DFT results

AlTi4GeC2 (#187) was studied in PET-OMat-S (machine-learned potential), where its lowest optical phonon at the zone centre (negative if imaginary) equals 99.55 cm⁻¹.
magnesium metagermanate ilmenite was studied in DFT-PBEsol, where its volume equals 9.8 Å³ per atom. Experiment gives MgGeO3 (R-3) a volume of 9.67 Å³/atom (diffraction).
Within hybrid DFT (HSE06), Gd2O3 (P63/mmc) is found to have a net moment of 2.80 μB per atom.
cubic Laves phase PbAu2 (under biaxial strain of -1.5% in the (001) plane) was studied in DFT (r2SCAN), where its volume equals 21.5 Å³ per atom. Measurements on unstrained PbAu2 (Fd-3m) find a volume of 20.75 Å³/atom (diffraction).
TiCo2Ge (titanium cobalt germanide) (#131) was studied in DFT-PBEsol, where its net moment equals 0.37 μB per atom. Measurements on TiCo2Ge (L2_1 Heusler, Fm-3m) find a saturation moment per atom of 0.485 μB (5 K, SQUID magnetometry).
C12H9NOS2 (#14) was studied in HSE06+D3, where its theoretical band gap equals 3.64 eV.
Within DFT-PBEsol, BiGaCl6 (bismuth gallium chloride) (#148) (with the lattice vectors of BiAlCl6) is found to have a theoretical smallest direct gap of 2.749 eV.
Within hybrid DFT (HSE06), Y3CuSe6 (P-1) (+2% uniaxial strain along [001]) (remark: doubtful) is found to have a theoretical band gap of 0.21 eV.